Calculated properties

Ca10CuAg [I4/mmm], +2.4% biaxial strain in the (110) plane, other dimensions held by r2SCAN+rVV10 → electronic density of states near the Fermi level (within about 0.4 eV) 0.981 states/eV per atom, E_strained − E_unstrained 6.880 meV/atom, mean in-plane stress σ∥ (positive = tensile) 1.205 GPa
orthorhombic CaCuO2 [Cmmm] by r2SCAN+rVV10 → electronic density of states near the Fermi level (within about 0.4 eV) 0.176 states/eV per atom
orthorhombic AuZn [Pmma] by HSE06 → electronic density of states near the Fermi level (within about 0.4 eV) 0.191 states/eV per atom
trigonal ordered Sn0.75Ge0.25Te [P3m1] by r²SCAN → electronic density of states near the Fermi level (within about 0.4 eV) 0.115 states/eV per atom
HfTi5N6 [P-6m2] by optB86b-vdW → electronic density of states near the Fermi level (within about 0.4 eV) 0.377 states/eV per atom
monoclinic Ca4LaYN4 [P2/m] by HSE12s → electronic density of states near the Fermi level (within about 0.4 eV) 0.139 states/eV per atom, mixing enthalpy with respect to R-3m Ca2LaN2 and R-3m Ca2YN2 16.91 meV/atom
orthorhombic AlIn3NPAs2 [Amm2] by HSE06 → electronic density of states near the Fermi level (within about 0.4 eV) 0.084 states/eV per atom
triclinic ordered Mo0.5W0.5C [P-1] by r2SCAN-L → electronic density of states near the Fermi level (within about 0.4 eV) 0.479 states/eV per atom, mixing enthalpy with respect to Cmcm WC and Cmcm MoC -5.629 meV/atom
hcp In [P6_3/mmc] by vdW-DF-C09 → electronic density of states near the Fermi level (within about 0.4 eV) 0.468 states/eV per atom
Cu2HgSnSe3Te [Cm] by vdW-DF3-opt1 → electronic density of states near the Fermi level (within about 0.4 eV) 0.179 states/eV per atom
orthorhombic Fe2Zn2OSe3 [C222] by PBEsol → electronic density of states near the Fermi level (within about 0.4 eV) 0.725 states/eV per atom, G_VRH 19.09 GPa, polycrystalline Young's modulus (Hill) 52.62 GPa, frequency of the highest optical mode at Γ in the computed cell 377.3 cm^-1, largest on-site spin moment 2.675 Bohr magnetons, VRH Poisson's ratio 0.379
monoclinic Sc2CoRu2Ir [C2/m] by revTPSS → electronic density of states near the Fermi level (within about 0.4 eV) 0.933 states/eV per atom, spin polarisation of the electronic states near the Fermi level -13.78 %, largest on-site spin moment 0.971 Bohr magnetons
orthorhombic ordered Hf0.5Zr0.5B2 [Pmma], superlattice, 2/2 stacking by PBEsol → electronic density of states near the Fermi level (within about 0.4 eV) 0.096 states/eV per atom, G_VRH 250.7 GPa, polycrystalline Young's modulus (Hill) 567.0 GPa, VRH Poisson's ratio 0.131, longitudinal sound velocity vl (polycrystalline) 8.217 km s⁻¹, transverse sound velocity vt of the polycrystalline aggregate 5.354 km s⁻¹ [experimental value: Hf0.5Zr0.5B2 (alloy, P6/mmm): Young's modulus 528.2 GPa (98% dense, micro-indentation)]
trigonal Ti2Mo2Se5Te3 [P3m1], (0001) plane strained biaxially by +1% by SCAN → electronic density of states near the Fermi level (within about 0.4 eV) 0.299 states/eV per atom
tetragonal Ba4Mg4CuAg3 [I4mm] by r²SCAN → electronic density of states near the Fermi level (within about 0.4 eV) 0.716 states/eV per atom, frequency of the highest optical mode at Γ in the computed cell 221.4 cm^-1, mixing enthalpy with respect to P4/nmm BaMgCu and P4/nmm BaMgAg 3.029 meV/atom
V2Al3Zn3 [C222] by HSE06 → electronic density of states near the Fermi level (within about 0.4 eV) 0.281 states/eV per atom, spin polarisation of the electronic states near the Fermi level -81.81 %, largest on-site spin moment 1.820 Bohr magnetons